Calculated properties

formula & space group & system & measured & functional & calculated E$_{gap}$ [eV] \\
\hline
AcSCl & F$\bar{4}$3m & - & - & BLYP+SOC & 3.64 \\
NaCd2AlSe4 & I-4 & at 2 GPa & - & DSH & 3.10 \\
B$_{2}$Ga$_{2}$Al$_{3}$P$_{7}$ & R3m & fixed B$_{2}$Ga$_{2}$Al$_{3}$As$_{7}$ cell & - & HSE06 & 1.49 \\
NbAsP & C2/m & [001]–[010] shear strain: +3.6% & - & PBEsol & 0.00 \\
ZnCuMgSr & R3m & - & - & r²SCAN & 0.00 \\
V$_{3}$HfO$_{8}$ & Immm & - & - & PBEsol+DMFT & 0.00 \\
BiRbSeTe & R3m & - & - & r²SCAN+rVV10 & 1.48 \\
B19 PtTi & Pmma & - & - & SG4 & 0.00 \\
Ca2PtPd & Fm-3m & - & - & TPSS & 0.00 \\
Bi$_{2}$MgSrK$_{2}$ & P$\bar{4}$m2 & - & - & r²SCAN & 0.88 \\
Zn$_{8}$SeTe$_{7}$ & P3m1 & - & - & TASK & 1.98 \\
Y2ZrN3 & C2/m & - & - & BEEF-vdW & 0.00 \\
Nb2Ta3 & C2/m & - & - & PBEsol+DMFT & 0.00 \\
boron trichloride & P6$_{3}$/m & at a pressure of 1 GPa & - & DD-r²SCANH & 8.29 \\
Nb$_{2}$TaSb$_{3}$ & Imm2 & at a pressure of 6 GPa & - & HSEsol & 0.00 \\
ZnCdMgTe$_{2}$Se & C2 & - & - & RS-DDH & 2.20 \\
BiRb$_{3}$Se$_{4}$ & I$\bar{4}$3m & - & - & DD-r²SCANH & 2.25 \\
AuAlO2 & Pna21 & - & - & r²SCAN+D3(BJ) & 2.19 \\
CuKF$_{2}$ & R$\bar{3}$m & - & - & r²SCAN & 2.62 \\
CuCoWTi & Pmmm & -1% axial strain in the [001] direction & - & HISS & 0.00 \\
lonsdaleite silicon & - & +3% equibiaxial strain in (10$\bar{1}$0) & unstrained Si (4H, P63/mmc): optical gap = 1.2 eV (single crystal) & HSE06 & 0.67 \\
MgCuVO4 & Cmcm & - & - & HSE06 & 2.64 \\
ZnMgO$_{2}$ & Pmmn & +1.5% equibiaxial strain in (100) & ZnMgO2 (alloy, P63mc): band gap = 4.5 eV (film) & HSE06 & 4.09 \\
K2InCl5 & C2 & on the lattice of K2InBr5 & - & HSE06 & 4.96 \\
Ga$_{2}$TeSe & R3m & - & GaTe0.5Se0.5 (alloy, monoclinic, C2/m): band gap = 1.8 eV (nanostructure, photoluminescence) & evGW@r²SCAN & 1.54 \\
GaInIr$_{2}$Ca$_{4}$N$_{2}$ & I4/mmm & - & - & LDA & 0.00 \\
AlPS$_{2}$TeSe & P1 & 2/2 SL & - & HSE06 & 1.89 \\
ZnNi$_{2}$Sc$_{3}$ & P4/mmm & - & - & PBEsol+SOC & 0.00 \\
TiNi & P2$_{1}$/m & +2% axial strain in the [100] direction & unstrained TiNi (martensite, P21/m): band gap = 0 eV (metallic, no gap) & HSE06 & 0.00 \\
CdB2PbO6 & R-3 & +1.2% biaxial strain in the (10-10) plane & - & LDA & 1.20 \\
hafnium triselenide & P2$_{1}$/m & -0.5% equibiaxial strain in (001) & unstrained HfSe3 (P21/m): band gap = 1.02 eV & HSE06+D3(BJ) & 0.48 \\
GaAg$_{2}$Pd & Fmmm & - & - & PBEsol & 0.00 \\